Computed values

r2SCAN gives the tantalum niobium phosphide Ta3NbP4 (No. 44) a length of lattice vector a of 3.320 Å, a b of 13.27 Å and a cell parameter along the c axis of 5.751 Å.
r2SCAN predicts that a neutral Cu-on-Au antisite (12-fold site) in Au8CuSn2 (Immm) (33-atom cell) has a DOS within ~0.4 eV of E_F of 0.289 states/eV per atom.
r2SCAN gives the Ag_Cu defect in Pt4Cu2Al9 intermetallic (No. 2) (1 in 4) a length of lattice vector a of 4.222 Å, a b of 6.659 Å, a cell parameter along the c axis of 8.881 Å, an average nearest-neighbor distance at the 11-coordinate dopant site of 2.722 Å and a relative variation of the volume per atom of 1.481 %.
r2SCAN predicts that BaAu5 intermetallic (No. 191) has an average volume per atom of 23.2 Å3/atom. As measured, BaAu5 (P6/mmm) has a volume of 21.23 Å³/atom (diffraction).
HSE06 gives the neutral V_Hf defect in Hf2ZrPd9 intermetallic (No. 123) (24-atom cell) (remark: doubtful: the average over energy may be far from the value at the Fermi level itself, and can even change the other way) a DOS within ~0.4 eV of E_F of 0.256 states/eV per atom.
r2SCAN predicts that the (10-10) face of wurtzite BP (16.5 Å film) has an ionization potential (IP) of 5.05 eV.
optPBE-vdW gives the neutral In_Au defect in Au2Cu3InSn6 intermetallic (No. 148) (24-atom cell, from the pure elements) (remark: doubtful: it includes the strain energy of another functional's geometry) a defect formation energy of 0.93 eV.
r2SCAN gives the Ta_Ir defect (13-fold site) in iridium silicide Ir3Si (No. 140) (1 in 24) a DOS within ~0.4 eV of E_F of 0.494 states/eV per atom.
TASK gives a sheet of SnS2 (R-3m) (3 layers) an electron effective mass of 0.40 mₑ.
LDA gives the Ge_Ga defect in Ti2GaN MAX phase (1 in 8) a DOS within ~0.4 eV of E_F of 0.443 states/eV per atom.
HSE06 gives a neutral Ir-on-Mn antisite in TiMnIrSn (F-43m) (32-atom cell) (remark: doubtful) a net spin magnetic moment per cell of 2 μ_B.
r2SCAN gives the Al_B defect (site 2 of 2) in InGa2B2As5 (No. 160) (1 in 8) a ΔE_sub of -2.12 eV.
PBEsol gives the (100) surface of PtNi2 (C2/m) (15.4 Å film) an E_vac − E_F of 4.96 eV.
r2SCAN predicts that TiMnRh2 intermetallic (No. 123) has a length of lattice vector a of 3.093 Å and a cell parameter along the c axis of 6.048 Å.
LDA gives the In_Zn defect in yttrium zinc germanide YZnGe (No. 194) (25% In) a DOS within ~0.4 eV of E_F of 0.332 states/eV per atom.
MS-B86bl predicts that the Nb_Ti defect in SrTiSn3 intermetallic (No. 194) (1 in 6) (remark: doubtful: it includes the strain energy of another functional's geometry) has a ΔE_sub of 0.38 eV.
PBEsol predicts that the Be_Cu defect (5-fold site) in α-Cu3V2O8 (No. 2) (1 in 6) (remark: doubtful: the moment doesn't fit the electron count, so bands are partly filled on this k-mesh) has a DOS within ~0.4 eV of E_F of 0.282 states/eV per atom, a spin polarization P close to the Fermi level of -34.04 %, a net spin magnetic moment per cell of 2.67 μ_B and a largest on-site spin moment of 0.530 μ_B.
r2SCAN gives the neutral V_Ga defect in gallium aluminum nitride GaAl2N3 (No. 129) (48-atom cell) a theoretical widest gap in the density of states around E_F of 2.648 eV and a theoretical energy separation between the highest filled and lowest empty states of 0.000 eV. Measurements on GaAl2N3 (alloy, P63mc) find a band gap of 4.87 eV (film, optical transmittance and reflectance).
rev-vdW-DF2 predicts that Ta2MoWS3Se5 (No. 8) has a theoretical VBM–CBM gap of 0.00 eV.
HISS predicts that the manganese gallium germanide Mn8GaGe3 (No. 38) has a theoretical VBM–CBM gap of 0.00 eV.
PBEsol predicts that Ag2SnSeTe2 (Cmc21) has an average volume per atom of 30.5 Å3/atom.
LDA predicts that the (1 0 1) face of Zr5Ru4Cu intermetallic (No. 123) (12.6 Å film) (remark: doubtful: it includes the strain energy of another functional's geometry) has a surface energy σ of 2.86 J/m^2.
PBEsol gives the (1 0 0) face of Pd2Te2SeS (No. 4) (6.1 Å film) an E_vac − E_CBM of 4.52 eV.
OFR2 predicts that Ca2Mg3ZnIn intermetallic (No. 2) has a theoretical VBM–CBM gap of 0.00 eV.